{"compound": "germanium", "method": "WC", "volume [Å³ per atom]": 23.5, "lab value": "volume = 22.63 Å³/atom (diffraction)"}
{"compound": "Al₂Ru", "space_group": "Fm-3m", "system": "(110) face, 6.1 Å thin film", "method": "GGA-PBEsol", "computed band gap [eV]": 0.00, "lab value": "bulk Al2Ru (Fddd): band gap = 0.3 eV (polycrystal, 95% dense, Arrhenius fit of resistivity above 500 K)"}
{"compound": "NbRu₂Al", "space_group": "P4/mmm", "method": "GGA-PBEsol", "density of states within about 0.2 eV of the Fermi level [states/eV per atom]": 0.310}
{"compound": "SrCl2", "space_group": "Pnnm", "system": "(010) surface, 16.6 Å film", "method": "r2SCAN+D3(BJ)", "electron affinity [eV]": 2.12}
{"compound": "Tl₂AlInSe₄", "space_group": "I-42m", "method": "PET-OMAD-S (machine-learned potential)", "formation energy [eV per atom]": -0.60}
{"compound": "PtNiSiGe", "space_group": "P2₁", "system": "(100) face, 10.8 Å thin film", "method": "PET-OMat-S (machine-learned potential)", "surface energy [J/m²]": 1.45}
{"compound": "PbSnO₂", "space_group": "P4/nmm", "system": "two-dimensional (2D) nanosheet, 3 ML", "method": "rev-vdW-DF2", "remark": "doubtful", "electron affinity [eV]": 2.65}
{"compound": "indium sulfide", "space_group": "R-3c", "system": "lead atom occupying an indium lattice site, 1 in every 12 substituted", "method": "GGA-PBE", "remark": "doubtful", "net spin moment of the cell [μB]": 0.249, "largest spin moment on one atom [μB]": 0.032}
{"compound": "TiSnS₄", "space_group": "Imma", "method": "GGA-PBE", "volume [Å³ per atom]": 22.5}
{"compound": "lanthanum copper oxyselenide", "space_group": "P4/nmm", "system": "(100) face, 4.1 Å thin film", "method": "GGA-PBEsol", "electron affinity [eV]": 2.91}
{"compound": "SnGeSi₂O₈", "space_group": "C2", "system": "neutral oxygen vacancy defect (site 2 of 4), 24-site supercell", "method": "PBE+D3(BJ)", "computed widest gap near the Fermi level [eV]": 3.365, "computed gap between filled and empty levels [eV]": 3.365}
{"compound": "rutile molybdenum dioxide", "system": "(100) face, 11.7 Å thin film", "method": "GGA-PBE", "work function [eV]": 4.69, "lab value": "MoO2 (P21/c): work function = 5.9 eV (photoemission spectroscopy)"}
{"compound": "TiMoSi₄", "space_group": "P2/c", "system": "(001) face, 5.9 Å thin film", "method": "GGA-PBEsol", "mean distance to the nearest neighbour [Å]": 2.456, "distance between the film's outermost nuclei [Å]": 4.667, "shortest distance between two atoms [Å]": 2.404}
{"compound": "Hf₃Ti₂N₅", "space_group": "R-3m", "method": "GGA-PBEsol", "density of states within about 0.4 eV of the Fermi level [states/eV per atom]": 0.360}
{"compound": "Fe4Pt3Pd", "space_group": "Cmmm", "system": "Ni substituting for Pt (next to 8 Fe, 2 Pd and 2 Pt), 16.7% Ni", "method": "GGA-PBEsol", "density of states within about 0.4 eV of the Fermi level [states/eV per atom]": 0.754, "spin polarisation near the Fermi level [%]": -50.48, "net spin moment of the cell [μB]": 26.79, "largest spin moment on one atom [μB]": 2.921}
{"compound": "W2MoS5Se", "system": "P substituting for S (site 4 of 5) in a sheet, 1 in 15", "method": "WC", "remark": "doubtful: the moment doesn't fit the electron count, so bands are partly filled on this k-mesh", "net spin moment of the cell [μB]": 0.776, "largest spin moment on one atom [μB]": 0.156}
{"compound": "TiNiSi₄", "space_group": "R-3m", "method": "GGA-PBE", "lattice constant a [Å]": 3.672, "lattice constant c [Å]": 22.91, "density [g/cm³]": 4.076, "mean distance to the nearest neighbour [Å]": 2.378, "shortest distance between two atoms [Å]": 2.303}
{"compound": "WMo₂S₃Se₃", "space_group": "Cm", "system": "two-dimensional (2D) nanosheet, layer count 1", "method": "PBE+D3(BJ)", "formation energy [eV per atom]": -0.73}
{"compound": "tantalum pentoxide", "space_group": "Pmmn", "system": "(010) face, 19.7 Å thin film", "method": "revPBE", "computed band gap [eV]": 1.00, "lab value": "Ta2O5 (phase not stated): band gap = 4.0 eV (n-type)"}
{"compound": "WGeSi", "space_group": "Cm", "system": "(010) surface, 6.9 Å film", "method": "GGA-PBEsol", "computed band gap [eV]": 0.00}
{"compound": "NaLaO2", "space_group": "I41/amd", "method": "r2SCAN+rVV10", "remark": "doubtful: it includes the strain energy of another functional's geometry", "formation energy [eV per atom]": -2.99}
{"compound": "tungsten disulfide", "system": "neutral sulfur-on-tungsten antisite defect in a sheet, 36-site supercell", "method": "DFT-LDA", "ionization potential [eV]": 5.60}
{"compound": "MgCdCu₄", "space_group": "I-4m2", "method": "r²SCAN", "density [g/cm³]": 7.643, "mean distance to the nearest neighbour [Å]": 2.602, "mean distance from Mg to its 16 nearest neighbours [Å]": 2.925, "mean distance from Cd to its 16 nearest neighbours [Å]": 2.925}
{"compound": "In₂CS", "space_group": "R3m", "method": "GGA-PBE", "lowest optical phonon at the zone centre (negative if imaginary) [cm⁻¹]": 66.30}